Ru3LaB2 (P6/mmm) was studied in PBEsol, where its average volume per atom equals 13.3 A^3/atom. Measurements on Ru3LaB2 (P6/mmm) find a volume of 13.63 Å³/atom (diffraction).

Within PBEsol, ordered Zn0.2Hg0.8Se0.4Te0.6 (C2/m) is found to have an average volume per atom of 24.7 A^3/atom.

Within rVV10, C18H16N4O2 (P-1) (at 6 GPa) is found to have an average volume per atom of 7.3 A^3/atom. In the lab, C18H16N4O2 (P-1) at ambient pressure shows a volume of 9.82 Å³/atom (293 K, diffraction).

Within PBEsol, PtLa4PS2 (P2/m) is found to have an average volume per atom of 25.7 A^3/atom.

Within rev-vdW-DF2, GeH4 (C2/c) (remark: doubtful: two programs disagree under rev-vdW-DF2) is found to have an average volume per atom of 13.6 A^3/atom.

Ag3Pt3La2 (Amm2) (+3.6% biaxial strain in the (001) plane) was studied in r2SCAN, where its average volume per atom equals 21.6 A^3/atom.

Hg6TeSe5 (P1) was studied in PBEsol, where its average volume per atom equals 26.1 A^3/atom.

Within N12, Cd2OSe (I-42d) (at 2 GPa) is found to have an average volume per atom of 20.9 A^3/atom.

Hf4ScGaN2 (P-6m2) (-1% uniaxial strain along [1-100]) was studied in r2SCAN, where its average volume per atom equals 16.4 A^3/atom.

Within PBEsol, ReLaK2N4 (I-4) is found to have an average volume per atom of 19.9 A^3/atom.

Within PBEsol, GaTi4C2S (P-6m2) is found to have an average volume per atom of 12.7 A^3/atom.

Within CHGNet 0.3.0+D3(BJ) (machine-learned potential), Ga2Y2Sc3N7 (R3m) is found to have an average volume per atom of 11.7 A^3/atom.

Within rVV10, chrysene (C18H12) (at 0.5 GPa) is found to have an average volume per atom of 8.9 A^3/atom. Experimentally, C18H12 (C2/c) at ambient pressure has a volume of 9.49 Å³/atom (125 K, diffraction).

Mn3FePd2 (P4/mmm) was studied in PBEsol, where its average volume per atom equals 13.0 A^3/atom.

TiSi2O6 (C222) (at 5 GPa) was studied in r2SCAN, where its average volume per atom equals 15.0 A^3/atom.

C16H8F2N2S2 (P2_1/c) was studied in rVV10, where its average volume per atom equals 11.2 A^3/atom.